Ni2Sn (space group P63/mmc) was studied in DFT-HSE06, where its DOS within ~0.4 eV of EF equals 0.397 states/eV per atom.

Within DFT-r2SCAN, vanadium replacing Ir in Cr1 Ir3 (space group Pm-3m) (substituted fraction x = 1/24) is found to have a DOS within ~0.4 eV of EF of 0.727 states/eV per atom, a spin polarization near the Fermi level of 29.14 %, a net magnetic moment of the simulation cell (spin only) of 12.49 Bohr magnetons and a largest local spin magnetic moment μ_spin of 2.494 Bohr magnetons.

Within BLYP, Ba3 La1 Mg4 (space group P4/mmm) is found to have a DOS within ~0.4 eV of EF of 0.945 states/eV per atom.

Li replacing Al (Li_Al) in theta-Al2Cu (25% Li substitution) was studied in DFT-r2SCAN, where its DOS within ~0.4 eV of EF equals 0.270 states/eV per atom.

Within r2SCAN+rVV10, Cl replacing Br (Cl_Br) in Br2 Ca3 Cu2 O4 (space group I4/mmm) (25% Cl substitution) is found to have a DOS within ~0.4 eV of EF of 0.143 states/eV per atom.

Within r2SCAN+rVV10, Ag replacing Zn (Ag_Zn) (next to 1 W, 5 Zn and 8 Zr) in W1 Zn3 Zr4 (space group P4/mmm) (substituted fraction x = 1/12) is found to have a DOS within ~0.4 eV of EF of 0.697 states/eV per atom.

Within N12, Ca1 La4 Se5 (space group I4/m) is found to have a DOS within ~0.4 eV of EF of 0.833 states/eV per atom.

Within DFT-PBEsol, C6 Ta5 Zr1 (space group Cmmm) is found to have a DOS within ~0.4 eV of EF of 0.298 states/eV per atom.

Within DFT-HSE06, a neutral missing Mo atom (V_Mo) (next to 3 C and 3 N) in C2 Mo3 N2 Nb1 (space group P-6m2) (32-atom supercell) is found to have a DOS within ~0.4 eV of EF of 0.233 states/eV per atom.

Within DFT-r2SCAN, Ta substituting for Mo in W3MoCrN5 (space group P3m1) (1 in 4) is found to have a DOS within ~0.4 eV of EF of 0.595 states/eV per atom.

Within DFT-PBEsol, Au replacing Nb (Au_Nb) in Nb2GaC MAX phase (space group P63/mmc) (25% Au substitution) is found to have a DOS within ~0.4 eV of EF of 0.445 states/eV per atom.

Within HSE03, Sb replacing Ta (Sb_Ta) (next to 3 Se and 3 Te) in Se3 Ta1 Te1 W1 (space group P3m1) (substituted fraction x = 1/8) (remark: doubtful: the cells may differ in a second way, such as a distortion that only some of them made, so their differences needn't come from the stated change) is found to have a DOS within ~0.4 eV of EF of 0.269 states/eV per atom.

Within DFT-r2SCAN, In2 Ni1 Sc3 (space group P4/mmm) is found to have a DOS within ~0.4 eV of EF of 0.574 states/eV per atom, a spin polarization near the Fermi level of 10.19 % and a largest local spin magnetic moment μ_spin of 0.385 Bohr magnetons.

LaScNi4 (space group F-43m) was studied in DFT (LDA), where its DOS within ~0.4 eV of EF equals 0.712 states/eV per atom.

Within MN12-SX, neutral antisite Mo on the Sc sublattice (Mo_Sc) in Al3 Mo1 Sc2 (space group R-3m) (24-atom supercell) is found to have a DOS within ~0.4 eV of EF of 0.499 states/eV per atom.

Al1 Fe1 Ge1 (space group P4/nmm) was studied in HISS, where its DOS within ~0.4 eV of EF equals 0.330 states/eV per atom.

A neutral Nb-on-Ni antisite in NbNi2Si2 (space group I4/mmm) (25-atom cell) was studied in DFT-PBEsol, where its DOS within ~0.4 eV of EF equals 0.502 states/eV per atom.

Mg1 S8 Sr3 Y3 (space group R-3m) was studied in DFT-HSE06, where its DOS within ~0.4 eV of EF equals 0.183 states/eV per atom.

Within LDA (VWN), Ni (space group R-3m) is found to have a DOS within ~0.4 eV of EF of 1.631 states/eV per atom, a spin polarization near the Fermi level of -66.04 % and a largest local spin magnetic moment μ_spin of 0.662 Bohr magnetons. When Ni (Fm-3m) is measured, the ordered moment is 0.62 μB (for Ni, neutron scattering).

Neutral antisite Au on the Sn sublattice (Au_Sn) (site 3 of 3) in Au3 Cu1 Ni2 Sn6 (space group P-3m1) (36-atom supercell) was studied in DFT-r2SCAN, where its DOS within ~0.4 eV of EF equals 0.380 states/eV per atom.

In replacing Ag (In_Ag) in Ag3 Pt1 (space group Pm-3m) (substituted fraction x = 1/24) was studied in DFT-r2SCAN, where its DOS within ~0.4 eV of EF equals 0.239 states/eV per atom.

Neutral antisite Ta on the W sublattice (Ta_W) in Ta5 W1 (space group Cmmm) (24-atom supercell) was studied in TM, where its DOS within ~0.4 eV of EF equals 1.161 states/eV per atom.

Within r2SCAN+rVV10, a neutral missing Pd atom (V_Pd) (site 4 of 5) in Mn1 Pd14 W1 (space group P4/mmm) (32-atom supercell) is found to have a DOS within ~0.4 eV of EF of 0.920 states/eV per atom, a spin polarization near the Fermi level of -1.71 %, a net magnetic moment of the simulation cell (spin only) of 8.94 Bohr magnetons and a largest local spin magnetic moment μ_spin of 4.202 Bohr magnetons.

S1 Sn1 Te1 (space group P21/m) was studied in r2SCAN+rVV10, where its DOS within ~0.4 eV of EF equals 0.254 states/eV per atom.

Within DFT-PBEsol, a neutral Y vacancy in CaYPd6 (space group P-6m2) (48-atom cell) is found to have a DOS within ~0.4 eV of EF of 0.837 states/eV per atom.

Neutral antisite Nb on the W sublattice (Nb_W) (site 3 of 3) in Nb1 S3 Se5 W3 (space group P3m1) (36-atom supercell) was studied in DFT-r2SCAN, where its DOS within ~0.4 eV of EF equals 0.336 states/eV per atom.

Within DFT-r2SCAN, neutral antisite Pd on the Tl sublattice (Pd_Tl) in Pd1 Tl1 Y1 (space group P31m) (27-atom supercell) is found to have a DOS within ~0.4 eV of EF of 0.594 states/eV per atom.

Neutral antisite Mg on the Au sublattice (Mg_Au) in Au1 Ba1 Mg1 Zn1 (space group R3m) (32-atom supercell) was studied in DFT-HSE06, where its DOS within ~0.4 eV of EF equals 0.505 states/eV per atom.

Mg2Y3 (space group P4/mmm) was studied in MS0, where its DOS within ~0.4 eV of EF equals 1.120 states/eV per atom.

Within DFT-r2SCAN, Al3 Pt5 (space group Pbam) is found to have a DOS within ~0.4 eV of EF of 0.276 states/eV per atom.

A neutral missing Nb atom (V_Nb) in Nb3 Zn1 (space group Pm-3n) (32-atom supercell) was studied in SOGGA, where its DOS within ~0.4 eV of EF equals 1.159 states/eV per atom.

Within DFT (LDA), Pt3 S3 Se2 Te1 (space group P3m1) is found to have a DOS within ~0.4 eV of EF of 0.251 states/eV per atom.